At the LDA level, a two-dimensional crystal of orthorhombic GeSeSnTe [#26] (4-layer) (remark: doubtful) shows an electron affinity of 4.00 eV.
Experiment gives YTaO4 (P2/c) a formation enthalpy of -2067 kJ/mol (M' monoclinic, powder, 298 K, oxide melt solution calorimetry with literature oxide enthalpies). At the r2SCAN level, M'-YTaO4 [P2/c] shows a formation enthalpy of -3.60 eV/atom.
According to r2SCAN, orthorhombic BCo [#62] has a formation enthalpy of -0.30 eV/atom.
At the MACE-MPA-0 (machine-learned potential) level, rhombohedral Ag4Bi2Ca [#166] shows an average volume per atom of 23.8 Å^3/atom.
According to r2SCAN, an As dopant on a S site in wurtzite MgS (doped with 2.78% arsenic) has a net spin magnetic moment per cell of 1.004 μB and a max. atomic spin moment ms of 0.327 μB.
At the PET-MAD-S 1.6 (machine-learned potential) level, orthorhombic Lu2Se3 [#71] shows an average volume per atom of 27.1 Å^3/atom.
According to PBEsol, a neutral Ge monovacancy (next to 3 Ge and 1 Sn) in rhombohedral Ge4Si3Sn3 [#160] (30-atom supercell, referenced to the pure elements) has an E_f of 2.29 eV.
Experiment gives bulk ZnSe0.5Te0.5 (alloy, F-43m) a band gap of 2.3 eV. At the HSE06 level, the (11-20) surface of Zn2SeTe [R3m] (6.2 Å film) shows a calculated band gap of 2.59 eV.
As measured, bulk MgO (Fm-3m) has a band gap of 7.7 eV (direct, optical). At the PBE level, a (001)-oriented sodalite-type MgO surface (9.4 Å thick) shows a calculated direct band gap of 0.694 eV.
At the PET-OMat-S (machine-learned potential) level, rhombohedral C7Si6Sn [#160] shows an incompressibility of 186 GPa.
According to SevenNet-0 (machine-learned potential), cubic Al4CuO8Zn [#216] has a polycrystalline transverse sound velocity of 4.065 km/s and a θD^el of 634.4 K.
At the vdW-DF-cx level, monoclinic AlAsGa2InSb3 [#8] shows a formation energy referenced to the Cm phases of Ga2Al2AsSb3 and Ga2In2AsSb3 of 13.33 meV per atom.
According to LDA, a sheet of TiGaCl6 [R3] (1 layer) has a max. atomic spin moment ms of 0.603 μB.
According to LDA, monoclinic Ge3PbSTe3 [#6] has a harmonic average of the effective mass of holes over crystal directions of 0.697 m₀.
At the PBE0@PBE level, a (110)-oriented tetragonal CNa surface [#142] (7.1 Å thick) shows a calculated direct band gap of 5.350 eV.
Measurements on O3Y2 (cubic, Ia-3) find a band gap of 5.6 eV. According to PBE, A-type O3Y2 has a calculated direct band gap of 4.700 eV.
At the LDA level, a neutral As-on-P antisite in rhombohedral AsPSiZn [#160] (28-atom host supercell) shows a density of states within about 0.4 eV of the Fermi energy of 0.099 states/eV per atom.
According to PBE, a slab model of the (001) surface of Cu (film thickness ~7 Å) has a density of states within about 0.2 eV of the Fermi energy of 0.322 states/eV per atom.
According to LAK, monoclinic MoNiPt4Si5W [#6] has a density of states within about 0.4 eV of the Fermi energy of 0.392 states/eV per atom.
At the PBE level, a Ga dopant on a Zn site in rhombohedral MgSe2Zn [#166] (substituted fraction x = 1/7) shows a unit-cell edge length a of 3.857 Å, a c of 18.91 Å, an average bond length at the dopant site (6 nearest neighbors) of 2.709 Å and a ΔV/V (per-atom volumes) of 0.682 %.
According to HSE03, trigonal AsGaInP [#156] has a calculated widest gap in the density of states around EF of 1.056 eV and a calculated electronic gap between occupied and empty levels of 1.056 eV.
At the PET-OMat-S (machine-learned potential) level, rhombohedral Hg4Se5Zn [#160] (remark: without LO-TO splitting) shows a highest phonon wavenumber at q = 0 (without LO–TO splitting) of 200 cm⁻¹.
At the HSE06 level, a (11-20)-oriented rhombohedral Al2CTe surface [#160] (5.4 Å thick) (remark: doubtful: the step to a band edge, which was taken from another method's bands, may not hold here) shows a calculated direct band gap of 0.838 eV.
According to PBE, a neutral Ge-on-Se antisite in a sheet of Ge2SSe (32-atom cell, from the pure elements) (remark: doubtful: it includes the strain energy of another functional's geometry) has an E_f of 1.90 eV.
At the PBE level, trigonal AuNiPdSn [#156] shows a density of states within about 0.2 eV of the Fermi energy of 0.492 states/eV per atom and a mean carrier speed at the Fermi energy of 4.695 10⁵ m/s.
At the PBE level, a two-dimensional crystal of Se2Zr shows a VBM depth below vacuum of 5.51 eV.
According to PBEsol, a neutral In interstitial in tetragonal AsIn2P [#115] (32-atom supercell, referenced to the pure elements) (remark: doubtful: it includes the strain energy of another functional's geometry) has an E_f of 2.29 eV.
At the PBE level, the (0001) surface of C40 NbSi2 [P6422] (8.8 Å film) shows a specific surface energy of 2.25 J/m².
In experiments on the (110) surface of SeZn (F-43m), the electron affinity is 4.12 eV ((110) face, photoemission ionisation energy minus band gap). At the PBE+D3 level, a (110)-oriented zinc-blende SeZn surface [#216] (8.0 Å thick) shows an electron affinity of 3.78 eV.
As measured, bulk CdZnSe2 (alloy, F-43m) has a band gap of 2.1 eV (experimental value quoted from Adachi's 2009 compilation). At the PBE0@PBE level, the (010) surface of CdZnSe2 [Cm] (4.1 Å film) shows a calculated direct band gap of 4.023 eV.
At the PBE level, a S dopant on a Cl site (next to 1 Mg and 2 Zn) in a sheet of Cl6Mg2Zn (substituted fraction x = 1/18) shows a substitution energy of 2.63 eV.
At the MACE-MPA-0 (machine-learned potential) level, NbTaTi2O8 [C2/m] shows an average volume per atom of 11.5 Å^3/atom.